r2SCAN0 gives CaF₆Ti in Fm3̄m a net spin moment of 0.00 μB per atom.

r2SCAN+rVV10 predicts that BaHgSe₂ in Cmc2₁ has a net spin moment of 0.00 μB per atom.

r2SCAN predicts that LaO₆OsTi in P4₂/m has a net spin moment of 0.00 μB per atom.

r2SCAN gives CoO₄Ra₃ in R3̄c a net spin moment of 0.38 μB per atom.

HSE06 gives MgScAlO4 in R3m a net spin moment of 0.00 μB per atom.

r2SCAN+U gives FeKO₂ in C2/c a net spin moment of 0.00 μB per atom.

PBE gives UIr3B2 in P6/mmm a net spin moment of 0.35 μB per atom.

r2SCAN gives ZrFe2Ir4Pt in I4/mmm a net spin moment of 0.00 μB per atom.

PBE gives Al₂Eu₃F₁₂ in P3̄ a net spin moment of 1.24 μB per atom.

PBE predicts that Sr3OsO6 in P21/c has a net spin moment of 0.00 μB per atom. Experimentally, Sr3OsO6 (cubic B-site-ordered double perovskite, Fm-3m) has a saturation moment per atom of 0.077 μB (film, 1.9 K, SQUID-VSM magnetometry).

r2SCAN+rVV10 gives Rh₃Zn₅ in Cmmm a net spin moment of 0.00 μB per atom.

r2SCAN+rVV10 gives MgNaO₄V in R3̄ a net spin moment of 0.00 μB per atom.

r2SCAN+U+rVV10 predicts that F₄V in Pmna has a net spin moment of 0.00 μB per atom.

r2SCAN predicts that BeN₂Sr₂ in I4/mmm has a net spin moment of 0.00 μB per atom.

r2SCAN predicts that CsNaH2 in Cmce has a net spin moment of 0.00 μB per atom.

r2SCAN predicts that Mn6FeCo3 in P4/nmm has a net spin moment of 0.00 μB per atom.

r2SCAN+U predicts that F₄MnO₂Te in P1̄ has a net spin moment of 0.00 μB per atom.

r2SCAN gives Cu₄Rb₄S₅ in Cmmm a net spin moment of 0.00 μB per atom.

r2SCAN+rVV10 predicts that SSb₂Se₂ in P2₁/m has a net spin moment of 0.00 μB per atom.

r2SCAN gives Ga₂PbTe₄ in I422 a net spin moment of 0.00 μB per atom.

r2SCAN+rVV10 predicts that BaP₂Zn₂ in I4/mmm has a net spin moment of 0.00 μB per atom.

PBE predicts that AlCr₆V in P4/mmm has a net spin moment of 0.32 μB per atom.

r2SCAN gives delafossite AlCuO₂ in R3̄m a net spin moment of 0.00 μB per atom.

r2SCAN+rVV10 gives Cl₃NiRb in P6₃/mmc a net spin moment of 0.00 μB per atom.

r2SCAN gives As₄BaMgMn₄ in I4̄m2 a net spin moment of 0.00 μB per atom.

r2SCAN predicts that Gd₂O₈Yb₅ in Cmmm has a net spin moment of 0.00 μB per atom.

r2SCAN predicts that Br₄RbTl₃ in P3m1 has a net spin moment of 0.00 μB per atom.

r2SCAN predicts that Be₃Rh₅Zn₂ in P4/mmm has a net spin moment of 0.00 μB per atom.

PBE gives B₆MoV₂ in R3̄m a net spin moment of 0.00 μB per atom.

r2SCAN gives BaBi₂Mg₂ in P3̄m1 a net spin moment of 0.00 μB per atom.

r2SCAN+rVV10 predicts that CrF₆Zr in I4/mmm has a net spin moment of 0.00 μB per atom.

r2SCAN gives TlLuS2 in R-3m a net spin moment of 0.00 μB per atom.